DFT results

K2Pb3(CO3)3F2 (No. 194) / DFT-HSE06 / computed least direct gap: 5.02 eV / computed band gap with spin-orbit coupling: 4.28 eV / computed least direct gap with spin-orbit coupling: 4.41 eV; vs expt.: optical gap 4.32 eV (powder, UV-vis diffuse reflectance)
Li4CaAs2 (R-3m) / DFT-HSE06 / computed least direct gap: 2.44 eV / computed band gap with spin-orbit coupling: 1.46 eV
molybdenum(III) fluoride (MoF3) (No. 221) / GW (G0W0 from r2SCAN) / computed least direct gap: 5.19 eV / computed band gap with spin-orbit coupling: 5.05 eV / quasiparticle weight at valence top: 0.74 / quasiparticle weight at conduction bottom: 0.76
PdBr4Cl (P-1) / DFT-HSE06 / computed least direct gap: 1.50 eV
Sr4TaVO8 (No. 65) / DFT-HSE06 / computed least direct gap: 2.77 eV / computed band gap with spin-orbit coupling: 2.67 eV
Ca2GeSiN4 (I-4) / DFT-HSE06 / computed least direct gap: 5.01 eV / computed band gap with spin-orbit coupling: 5.01 eV
CsLi2F3 (Cmcm) / DFT-r2SCAN / computed least direct gap: 7.57 eV
Mg2HfVO6 (No. 1) / DFT-HSE06 / computed least direct gap: 2.95 eV / computed band gap with spin-orbit coupling: 2.91 eV
Ag2HgCl2F2 (No. 12) / DFT-HSE06 / computed least direct gap: 2.13 eV / computed band gap with spin-orbit coupling: 2.05 eV / computed least direct gap with spin-orbit coupling: 2.10 eV
RuW2Se4 (No. 2) / DFT-r2SCAN / computed least direct gap: 0.70 eV / computed band gap with spin-orbit coupling: 0.62 eV
HfPtSi (No. 216) / DFT-HSE06 / computed least direct gap: 2.81 eV / computed band gap with spin-orbit coupling: 1.56 eV / computed least direct gap with spin-orbit coupling: 2.88 eV
Rb2Mg3SnAs4 (No. 8) / DFT-HSE06 / computed least direct gap: 0.31 eV / computed band gap with spin-orbit coupling: 0.25 eV / computed least direct gap with spin-orbit coupling: 0.25 eV